First-principles data

tetragonal Bi2SiZn (I-42d, no. 122) by r2SCAN+SOC (remark: doubtful: it includes the strain energy of another functional's geometry) => formation enthalpy 0.23 eV per atom
PtTe (P63/mmc) by PBEsol => formation enthalpy -0.21 eV per atom
2H-molybdenum(IV) telluride, two-dimensional crystal, 1 monolayer by SCAN (remark: doubtful: it includes the strain energy of another functional's geometry) => formation enthalpy -0.26 eV per atom
trigonal CN2V2Zr (P3m1, no. 156) by r2SCAN => formation enthalpy -1.08 eV per atom
monoclinic diniobium pentoxide (Cm, no. 8) by PBEsol => formation enthalpy -2.67 eV per atom [experimental value: Nb2O5 (α, P2/m): formation enthalpy -1902 kJ/mol (298 K)]
orthorhombic silver aluminium oxide by LAK (remark: doubtful: it includes the strain energy of another functional's geometry) => formation enthalpy -2.23 eV per atom
Ga5Sb4Bi (R3m) by PBE => formation enthalpy -0.12 eV per atom
AgCuS (Pnma) by PET-OMAD-S (machine-learned potential) => formation enthalpy -0.12 eV per atom
monoclinic ordered Ge0.4Si0.6 (Cm, no. 8) by AM05 (remark: doubtful: it includes the strain energy of another functional's geometry) => formation enthalpy 0.01 eV per atom
monoclinic HfSSe5Zr2 (Cm, no. 8) by PBE+D3(BJ) => formation enthalpy -1.40 eV per atom
HfMn3Fe3SiGe5 (P2) by PBEsol => formation enthalpy -0.36 eV per atom
triclinic Nb5S8Se8W3 (P1, no. 1) by PBE+D3(BJ) => formation enthalpy -0.91 eV per atom
InGaAl2Sb4 (Cm) by PBE => formation enthalpy -0.14 eV per atom
wurtzite gallium mononitride (P63mc, no. 186) by PET-MAD-S 1.6+D3(BJ) (machine-learned potential) => formation enthalpy -0.72 eV per atom [experimental value: formation enthalpy -100 kJ/mol, or -0.54 eV/atom]
trigonal ordered Ga0.5Al0.125In0.375Sb (P3m1, no. 156) by MACE-MPA-0 (machine-learned potential) => formation enthalpy -0.14 eV per atom
monoclinic AsGaInN (Pm, no. 6) by PBE+D3(BJ) (remark: doubtful: it includes the strain energy of another functional's geometry) => formation enthalpy -0.02 eV per atom